Computed values

According to PBE+D2, a neutral O interstitial in Mg6SbAs3 (space group Cm) (30-atom cell, from the pure elements) (remark: doubtful: it includes the strain energy of another functional's geometry) has an E_form of -3.11 eV.
According to GGA-PBE, a neutral In vacancy (V_In) in CuAu-ordered GaInP2 (space group P-4m2) (32-atom supercell) (remark: doubtful: the moment doesn't fit the electron count, so bands are partly filled on this k-mesh) has a cell spin magnetic moment of 0.778 μB and a largest single-site spin moment (m_max) of 0.081 μB.
At the PBE+D3(BJ) level, Cl on the Se site (Cl_Se) (site 2 of 4) in Pt5S2Se8 (space group P-3m1) (1-in-32 replacement) shows a unit-cell edge length a of 3.732 Å, a c-axis length of 23.97 Å, an average of the 3 shortest interatomic distances from the doping site of 2.564 Å and a relative variation of the volume per atom of 0.365 %.
At the SevenNet-0 (machine-learned potential) level, LaTe3 (space group Cmcm) (remark: doubtful: it includes the strain energy of another functional's geometry) shows a formation enthalpy of -1.09 eV/atom.
According to GGA-PBE, IrRhPt2O8 (iridium rhodium platinum oxide) (space group Immm) has a formation enthalpy of -0.61 eV/atom.
At the DFT-LDA level, a (001) slab of rock-salt CsI (film thickness 15.3 Å) shows an E_vac − E_VBM of 5.38 eV. In the lab, CsI (Pm-3m) shows an ionisation energy of 6.4 eV (photoemission threshold).
According to PBE0@PBE, a freestanding sheet of 2H-S2Sn (4 layers thick) has a calculated minimum direct band gap of 3.038 eV. As measured, bulk S2Sn (CdI2 type (C6), P-3m1) has a smallest direct gap of 2.88 eV (direct transition, optical absorption).
At the GGA-PBE level, a (010) slab of MgSn2O3 (magnesium tin oxide) (space group P2_1/m) (film thickness 4.0 Å) shows a surface energy γ of 0.53 J m-2.
According to PET-OMat-S (machine-learned potential), KLiNb2Se4 (potassium lithium niobium selenide) (space group P-3m1) has a volume of 20.9 Å3/atom.
According to PET-OMat-S (machine-learned potential), TaMoN2 (tantalum molybdenum nitride) (space group P-3m1) has a bulk elastic modulus of 341 GPa.
At the GGA-PBEsol level, a freestanding sheet of ClCrO shows an E_vac − E_VBM of 5.54 eV.
At the GGA-PBEsol level, Pb2S2SeSn2Te (space group Pm) shows an alloy formation enthalpy from the R3m parent compounds PbSnSSe and PbSnSTe of 9.648 meV per atom.
According to HSE06@PBE, a (100) slab of In2AlAs3 (indium aluminum arsenide) (space group I-4m2) (film thickness 8.5 Å) has an E_vac − E_VBM of 5.35 eV.
At the GGA-PBE level, a (0001) slab of Y2O3 (yttrium oxide) (space group R-3c) (film thickness 10.1 Å) shows an E_vac − E_VBM of 3.49 eV.
According to r²SCAN, a freestanding sheet of Mo3Se2Te6W (space group Pm) (2 layers thick) has a DOS within ~0.2 eV of E_F of 0.238 states/eV per atom.
According to DFT-LDA, ZrTiO4 (zirconium titanium oxide) (space group P2_1) has a calculated minimum direct band gap of 2.629 eV. Experimentally, ZrTiO4 (alloy, Pbcn) has a band gap of 3.65 eV (diffuse reflectance at room temperature).